{"formula": "La2ZnSn", "sg": "Pmm2", "xc": "SOGGA", "remark": "doubtful: it relaxed to a cell whose proportions differ from the given one's by over 8%", "volume [Å³ per atom]": 26}
{"formula": "VAu", "sg": "P4/nmm", "xc": "PET-OMat-S (machine-learned potential)", "volume [Å³ per atom]": 16}
{"formula": "InAlS2", "sg": "Pnma", "xc": "DFT (r2SCAN)", "volume [Å³ per atom]": 25}
{"formula": "WSCl4", "sg": "P-1", "case": "at 1 GPa", "lab value": "WSCl4 (P-1) at ambient pressure: volume = 26.27 Å³/atom (diffraction)", "xc": "HSE06+D3(BJ)", "volume [Å³ per atom]": 24}
{"formula": "RuRh4Ga5", "sg": "P4/mmm", "xc": "DFT (r2SCAN)", "volume [Å³ per atom]": 14}
{"formula": "Na2SnZrSeS3", "sg": "Pm", "xc": "DFT-PBEsol", "volume [Å³ per atom]": 22}
{"formula": "Ba4Te3O", "sg": "Pm-3m", "xc": "PET-MAD-S 1.6 (machine-learned potential)", "volume [Å³ per atom]": 40}
{"formula": "MoTlOCl4", "sg": "C2", "xc": "rVV10", "volume [Å³ per atom]": 24}
{"formula": "AgCuAl4", "sg": "P4/mmm", "xc": "PET-OMat-S (machine-learned potential)", "volume [Å³ per atom]": 17}
{"formula": "Ta2NbRu", "sg": "P4/mmm", "xc": "SCAN", "volume [Å³ per atom]": 16}
{"formula": "magnesium metasilicate (MgSiO3)", "sg": "Pm-3m", "lab value": "MgSiO3 (Pbca): volume = 10.39 Å³/atom (diffraction)", "xc": "SCAN", "volume [Å³ per atom]": 8}
{"formula": "BaPdAs", "sg": "P-6m2", "xc": "DFT-PBEsol", "volume [Å³ per atom]": 25}
{"formula": "KAgC2", "sg": "P4/mmm", "xc": "vdW-DF2", "volume [Å³ per atom]": 25}
{"formula": "TaPt6Si4", "sg": "P-6m2", "xc": "optB88-vdW", "volume [Å³ per atom]": 16}
{"formula": "Ti5Ta", "sg": "P-62m", "xc": "DFT-PBEsol", "volume [Å³ per atom]": 17}
{"formula": "Y3IrZn2", "sg": "P4/mmm", "xc": "DFT (r2SCAN)", "volume [Å³ per atom]": 22}
{"formula": "Ru4C2SSe", "sg": "P-6m2", "xc": "vdW-DF2", "volume [Å³ per atom]": 14}
{"formula": "moganite (silicon dioxide)", "case": "ε_biax = +0.5% in the (010) plane", "lab value": "unstrained SiO2 (C2/c): volume = 12.67 Å³/atom (298 K, diffraction)", "xc": "MACE-MPA-0 (machine-learned potential)", "volume [Å³ per atom]": 14}
{"formula": "ScTe", "sg": "P63/mmc", "case": "+0.8% biaxial strain in the (0001) plane", "lab value": "unstrained ScTe (P63/mmc): volume = 24.71 Å³/atom (293 K, diffraction)", "xc": "hybrid DFT (HSE06)", "volume [Å³ per atom]": 25}
{"formula": "MoVW2", "sg": "F-43m", "xc": "DFT (r2SCAN)", "volume [Å³ per atom]": 15}
{"formula": "La2YScO8", "sg": "Cm", "xc": "DFT-PBEsol", "volume [Å³ per atom]": 13}
{"formula": "Sc3CoCu2", "sg": "P2/m", "xc": "DFT (r2SCAN)", "volume [Å³ per atom]": 16}
{"formula": "Cd2ZrO4", "sg": "Pbam", "xc": "r2SCAN+D3(BJ)-ATM", "volume [Å³ per atom]": 13}
{"formula": "Hg2AsI2", "sg": "P-1", "case": "at 2 GPa", "xc": "PET-MAD-S 1.6+D3(BJ) (machine-learned potential)", "volume [Å³ per atom]": 30}